Na3Ca3AlSb4 (P63mc): calculated and measured properties

Lattice constant c: calculated: r²SCAN 7.608 Å | experiment: 7.604 Å (200 K, diffraction)
Volume: calculated: r²SCAN+rVV10 29.67 Å³/atom; HSE06+D3 28.03 Å³/atom | experiment: 30.01 Å³/atom (200 K, diffraction)
Lattice constant a: calculated: r²SCAN 10.03 Å | experiment: 10.012 Å (200 K, diffraction)